First-principles data

[HSE06@PBE] tetragonal silver gallium disulfide, (001) plane strained biaxially by +2%: calculated band gap = 2.01 eV; vs measured: unstrained AgGaS2 (I-42d): band gap = 2.7 eV (77 K, photoluminescence excitation)
[hybrid DFT (HSE06)] O6Pb2RuZr in Fm-3m, cubic: largest spin moment on one atom = 1.163 μB
[PET-OMat-S (machine-learned potential)] Hf3O8Zr in C222, orthorhombic: shear modulus (Hill average) = 51.82 GPa, Young's modulus (Hill average) = 142.0 GPa, Poisson's ratio (Hill average) = 0.370, longitudinal speed of sound in a polycrystal = 5.862 km/s, transverse speed of sound in a polycrystal = 2.659 km/s, elastic Debye temperature = 368.2 K
[PET-OMAD-S (machine-learned potential)] GaAlSb2 in R3m, +2.4% biaxial strain in the (0001) plane (remark: without LO-TO splitting): highest zone-center phonon frequency = 312 cm-1
[DFT (PBE)] C2TiZr in P4/mmm, tetragonal: density of states within about 0.2 eV of the Fermi level = 0.155 states/eV per atom, mean Fermi velocity = 4.837 10⁵ m/s, shear modulus (Hill average) = 165.4 GPa, Young's modulus (Hill average) = 399.8 GPa, elastic constant C11 = 443.2 GPa, elastic constant C12 = 133.5 GPa
[PET-MAD-S 1.6 (machine-learned potential)] BiGaGeSe4 in I-4m2, tetragonal: formation energy = -0.21 eV/atom
[RPBE] O3PbRu in Pm-3m, cubic: net magnetic moment = 0.38 μB/atom
[DFT (PBE)] Rh in Fm-3m, at 7.5 GPa: calculated band gap = 0.00 eV; vs measured: Rh (Fm-3m) at ambient pressure: band gap = 0 eV (a metal, no gap)
[DFT (r2SCAN)] AlHO2 in Pmn2_1, orthorhombic: density = 3.532 g/cm³, mean distance to the nearest neighbour = 1.358 Å, lattice constant a = 2.832 Å, lattice constant b = 4.225 Å, lattice constant c = 4.714 Å, mean distance from the Al site to its 6 nearest neighbours = 1.924 Å; vs measured: density = 3.533 g/cm³ (δ), a = 2.832, b = 4.224, c = 4.713 Å (diffraction, on the paper's own axes)
[DFT (r2SCAN)] InAlNSb in P3m1, +1.5% shear strain between [11-20] and [1-100]: calculated band gap = 0.00 eV
[PBE+D3(BJ)] Ga2TeSe in P3m1, at 8 GPa: volume = 23.1 Å³/atom
[MACE-MPA-0+D3(BJ) (machine-learned potential)] BrCl3Na4 in I4/mmm, tetragonal, (100) plane strained biaxially by -0.75%: energy relative to the unstrained cell = 0.488 meV/atom, mean in-plane stress, positive in tension = -0.471 GPa
[r2SCAN+D3(BJ)] ReSSe in P-3m1, +2% biaxial strain in the (0001) plane: calculated band gap = 0.00 eV; vs measured: unstrained ReSSe (alloy, P-1): optical gap = 1.39 eV (exciton peak in optical absorption)
[GW (G0W0@PBE)] rock-salt PbSe in Fm-3m: calculated band gap = 0.78 eV; vs measured: band gap = 0.28 eV (300 K)
[PBE+D4] anti-Ruddlesden-Popper Ca4Sb2O in I4/mmm, -3% biaxial strain in the (001) plane, other dimensions held (remark: without LO-TO splitting): highest zone-center phonon frequency = 423 cm-1
[DFT (PBE)] WMoCSi in Pmm2, +0.5% biaxial strain in the (100) plane: lattice constant a = 2.929 Å, lattice constant b = 3.075 Å, lattice constant c = 5.801 Å, density = 10.17 g/cm³, mean distance to the nearest neighbour = 2.291 Å, shortest distance from Mo to its first shell of neighbours = 2.210 Å
[DFT (r2SCAN)] SrLaNi2S6 in Fm-3m: volume = 19.0 Å³/atom
[HSE06@PBE] Al8As5P3 in Pm, monoclinic, -2.4% uniaxial strain parallel to [001]: calculated band gap = 1.85 eV
[DFT (r2SCAN)] AlIn3N2Sb2 in Cmm2, orthorhombic, at p = 1 GPa: lattice constant a = 6.736 Å, lattice constant b = 8.547 Å, lattice constant c = 6.084 Å, density = 6.096 g/cm³, mean distance to the nearest neighbour = 2.223 Å, shortest distance from N to its first shell of neighbours = 1.851 Å
[DFT (PBEsol)] AsGa2N in P-4m2, tetragonal, [100], [001] shear strain component = +1.12%: energy relative to the unstrained cell = 0.440 meV/atom, shear stress = 0.773 GPa
[r2SCAN+rVV10] HfVSi in F-43m: density of states within about 0.2 eV of the Fermi level = 0.401 states/eV per atom, mean Fermi velocity = 3.137 10⁵ m/s, spin polarisation near the Fermi level = 28.69 %, largest spin moment on one atom = 2.886 μB
[DFT (PBE)] ZrCrMnOs in I-4m2: volume = 14.7 Å³/atom
[DFT (PBE)] N8Si5Zr in I-4, tetragonal, (001) plane strained biaxially by +1.5% (remark: doubtful): hole mass (harmonic mean over directions) = 1.758 m_e
[DFT (PBEsol)] Ge6Si5Zr in Pmm2, orthorhombic: volume = 22.4 Å³/atom